Computed values

Crystal	Symmetry	Theory	Remark	Result	experimental value
Cs2HgSn	P3121, trigonal	HSE06	-	computed Eg (direct) 1.13 eV	-
Ca6WMoO12	R-3	HSE06	-	computed Eg (direct) 4.19 eV	-
Sr3Tb2Si3O12	Ia-3d	HSE06	4f levels left out	computed Eg (direct) 5.05 eV	-
Cs2LiLuBi2	P-4m2, tetragonal	r2SCAN	-	computed Eg (direct) 1.47 eV	-
Mg2ZnP2	P-3m1, trigonal	HSE06	-	computed Eg (direct) 2.37 eV	-
CsRbO	F-43m, cubic	HSE06	-	computed Eg (direct) 3.42 eV	-
MgFe2O4 (magnesium ferrite)	Cmcm, orthorhombic	HSE06	-	computed Eg (direct) 3.32 eV; mass density 4.90 g/cm3; formation energy ΔEcp relative to the most competing phases 114 meV per atom	MgFe2O4 (Fd-3m): density 4.506 g/cm³
SbNH3Cl5	P1, triclinic	HSE06	-	computed Eg (direct) 4.56 eV	-
LiGeBO3	P21, monoclinic	HSE06	-	computed Eg (direct) 5.17 eV; mass density 2.79 g/cm3	-
KNaThF6	P-3, trigonal	HSE06	-	computed Eg (direct) 9.44 eV	-
Cs2LiMnH6	P-3m1	HSE06	-	computed Eg (direct) 2.75 eV	-
Sr3Lu2O6	R-3c, rhombohedral	r2SCAN	-	computed Eg (direct) 3.91 eV	-
VOF	Pna21	HSE06	-	computed Eg (direct) 1.86 eV	-
Cs3As7	P21/m, monoclinic	HSE06	-	computed Eg (direct) 2.21 eV	-
BOBr	P63/m, hexagonal	HSE06	-	computed Eg (direct) 6.24 eV	-
BaPdF4	I4/mcm, tetragonal	r2SCAN	-	computed Eg (direct) 1.89 eV	-
Ag2SrSnTe4	I222, orthorhombic	HSE06	-	computed Eg (direct) 0.07 eV	-
Pd2OCl2 (palladium(II) oxychloride)	I41/amd, tetragonal	HSE06	-	computed Eg (direct) 2.75 eV; mass density 4.93 g/cm3; formation energy ΔEcp relative to the most competing phases 4 meV per atom	-
Li2Mn(OH)6	R3, rhombohedral	r²SCAN+rVV10	-	computed Eg (direct) 3.47 eV	-
NaPBr6	R3, rhombohedral	r2SCAN	-	computed Eg (direct) 1.02 eV	-
RbRu2O5Cl	Cm	r²SCAN+rVV10	-	computed Eg (direct) 0.72 eV	-
NaB3CN2	Amm2	r2SCAN	-	computed Eg (direct) 1.09 eV	-
AgBi2O2Br3	Imm2, orthorhombic	r²SCANh	-	computed Eg (direct) 1.06 eV; mass density 7.25 g/cm3	-
RbSiF5	I-4, tetragonal	HSE06	-	computed Eg (direct) 8.74 eV; mass density 2.82 g/cm3	-
LiPbH3	Pm-3m, cubic	HSE06	-	computed Eg (direct) 2.63 eV	-
K3Na12I5F10	P4/mmm	HSE06	-	computed Eg (direct) 4.78 eV	-
TlNO2 (thallium nitrite)	Cmc21, orthorhombic	r2SCAN	-	computed Eg (direct) 2.63 eV	-
4H-silicon carbide	P63mc, hexagonal	r²SCANh	-	computed Eg (direct) 4.42 eV; mass density 3.24 g/cm3; formation energy ΔEcp relative to the most competing phases -316 meV per atom	density 3.2 g/cm³ (4-layer polytype, ceramic, sintered, mixed 4H/6H, powder with 1.69 wt% O); SiC (3C, F-43m): smallest direct gap 6.0 eV (298 K)
CaMg2NiO4	P4/mmm, tetragonal	PBE	-	computed Eg (direct) 0.94 eV	-
CaZn2N2	P-3m1, trigonal	r²SCANh	-	computed Eg (direct) 1.81 eV; mass density 5.41 g/cm3	band gap 1.98 eV (trigonal, isostructural to CaMg2N2, ceramic, 10 K, photoluminescence)
CaFe2O4-type BaGd2O4	-	HSE06	-	computed Eg (direct) 4.71 eV; mass density 7.58 g/cm3	-
RbSrAlF6	I-4	HSE06	-	computed Eg (direct) 9.14 eV; mass density 3.75 g/cm3	-